Calculations on In2AlGaSSe3 (P3m1) with B3LYP yield a calculated VBM–CBM gap of 1.95 eV. As measured, bulk Ti (P63/mmc) has a band gap of 0 eV (a metal, no gap). Calculations on fcc Ti(001) surface (12.3 Å slab) with DFT-PBE yield a calculated VBM–CBM gap of 0.00 eV. With rev-vdW-DF2, we obtain for a sheet of Si3H (P-3m1) (1 layer) a calculated VBM–CBM gap of 0.90 eV. Calculations on CoNiTi2O6 (R3) with DFT-HSE06 (remark: not the ground state) yield a calculated VBM–CBM gap of 3.35 eV. Calculations on InAlS3 (R3c) with GW (G0W0@PBEsol) yield a calculated VBM–CBM gap of 2.20 eV. With DFT (LDA), we obtain for Sn4S6TeSe (R3m) (remark: doubtful: the gap is so narrow that the bands may be crossed or inverted) a calculated VBM–CBM gap of 0.11 eV. Calculations on ClCrP (P3m1, trigonal) with DFT-HSE06 yield a calculated VBM–CBM gap of 1.22 eV. Calculations on a 2D form of ordered Sn₀.₅Ge₀.₅O with DFT-HSE06 yield a calculated VBM–CBM gap of 3.49 eV. When SSeZr (P-3m1) is measured, the band gap is 1.46 eV (single crystal, n-type, approximate). Calculations on a 2D form of SSeZr (P3̄m1, trigonal) (3 ML) with DFT (LDA) yield a calculated VBM–CBM gap of 0.34 eV. As measured, Mg0.2Zn0.8O (alloy, wurtzite, P63mc) has an optical gap of 3.75 eV (film, 300 K, nominal composition, Mg fraction 0.1725 by EDX, Tauc plot of absorption). Calculations on ordered Mg₀.₂Zn₀.₈O(100) surface (C2/m, monoclinic) (8.7 Å slab) with HSEsol yield a calculated VBM–CBM gap of 0.83 eV. Calculations on ordered Cd₀.₅Hg₀.₅Se₀.₅Te₀.₅(112̄0) surface (R3m, rhombohedral) (8.9 Å slab) with HSEsol yield a calculated VBM–CBM gap of 1.68 eV. With DFT-PBE, we obtain for HfZrTiCN2 (Amm2) a calculated VBM–CBM gap of 0.00 eV. With DFT (LDA), we obtain for γ-O₇Si₂Y₂(010) surface (5.4 Å slab) a calculated VBM–CBM gap of 3.55 eV. Calculations on β-NaS(112̄0) surface (4.5 Å slab) with HSE06@PBE yield a calculated VBM–CBM gap of 2.84 eV. Calculations on ordered W₀.₅Mo₀.₅Si₂(100) surface (Cmmm, orthorhombic) (9.0 Å slab) with DFT (LDA) yield a calculated VBM–CBM gap of 0.00 eV. Calculations on MgHg3Ge2Se8 (C2) with WC yield a calculated VBM–CBM gap of 0.46 eV. Calculations on a sheet of InGaO2 with HSEsol yield a calculated VBM–CBM gap of 0.00 eV. Calculations on In₃N₄Y (P2₁/m, monoclinic) with optB88-vdW yield a calculated VBM–CBM gap of 0.55 eV. With DFT-r2SCAN, we obtain for the (100) surface of ThNi (Pnma) (6.9 Å film) a calculated VBM–CBM gap of 0.00 eV. Calculations on AuCu(112̄0) surface (P6̄m2, hexagonal) (5.7 Å slab) with DFT-PBE yield a calculated VBM–CBM gap of 0.00 eV. Calculations on half-Heusler PdSnTi (F4̄3m, cubic) with RPBE yield a calculated VBM–CBM gap of 0.48 eV. With DFT (LDA), we obtain for AlGaHgO₄ (R3m, rhombohedral) a calculated VBM–CBM gap of 0.57 eV. As measured, SZn (P63mc) has a band gap of 3.91 eV (2H, 2 K, gap at Gamma). With PBE0@PBE, we obtain for wurtzite SZn a calculated VBM–CBM gap of 4.21 eV. When bulk BPS4 (alloy, Ibam) is measured, the band gap is 3.3 eV (UV-vis-NIR spectroscopy). Calculations on the (100) surface of BPS4 (I-4) (5.3 Å film) with DFT (LDA) yield a calculated VBM–CBM gap of 2.34 eV.